Q: What does PBEsol+SOC give for RbNaIrF6 (rubidium sodium iridium fluoride) [No. 149] (remark: doubtful)?
A: The maximum local spin moment is 0.240 μ_B and the maximum absolute m_orb over all atomic sites is 0.434 μ_B.

Task: estimate the optB88-vdW result for FeCoCl3I [No. 1].
Answer: maximum local spin moment 3.418 μ_B

Q: What does LDA give for Sc2MnTeO8 [No. 65] (spins ferromagnetic)?
A: The maximum local spin moment is 2.679 μ_B and the 50th-percentile optical transition energy is 5.814 eV.

Task: estimate the HSE result for InCrO2 [C2/m].
Answer: maximum local spin moment 2.861 μ_B

Q: What does HISS give for ZrVS3Se [No. 6] (-0.75% uniaxial strain along [010]) (remark: doubtful: the run may have ended in a false, metastable or unconverged electronic or spin state)?
A: The maximum local spin moment is 1.712 μ_B.

Q: What does vdW-DF give for CuAs2O6 [P-1]?
A: The maximum local spin moment is 0.558 μ_B.

Task: estimate the OFR2 result for MnOF [No. 92] (remark: not the ground state).
Answer: maximum local spin moment 3.726 μ_B

Q: What does HSE06+D3(BJ) give for VSn3S7Se [No. 156]?
A: The maximum local spin moment is 1.173 μ_B.

Q: What does r²SCAN give for intermetallic SrMnIn3 [No. 221]?
A: The maximum local spin moment is 3.188 μ_B.

Task: estimate the PBEsol+SOC result for CuMnO2 (copper manganese oxide) [No. 2].
Answer: maximum local spin moment 3.511 μ_B and maximum absolute m_orb over all atomic sites 0.016 μ_B
When it is measured, the ordered moment is 3.03 μB (triclinic low-temperature crednerite (C-1 setting), for Mn, 4 K, neutron powder diffraction).

Task: estimate the HSE result for NiIn2S4 [I-4].
Answer: maximum local spin moment 1.482 μ_B

Task: estimate the r²SCAN result for Cu4As6N12O [No. 217] (at 12 GPa).
Answer: maximum local spin moment 0.558 μ_B

Task: estimate the HSE result for CaTiBr5 (calcium titanium bromide) [No. 15].
Answer: maximum local spin moment 0.912 μ_B

Q: What does HSE12s give for LaIrSbO6 [No. 149] (-4.5% biaxial strain in the (0001) plane)?
A: The maximum local spin moment is 0.682 μ_B.

Q: What does BLYP give for Sr2FeNbO6 (strontium iron niobate) [No. 12] (remark: not the ground state)?
A: The maximum local spin moment is 3.938 μ_B.

Q: What does HSE give for CsCrSO6 [P312]?
A: The maximum local spin moment is 1.254 μ_B.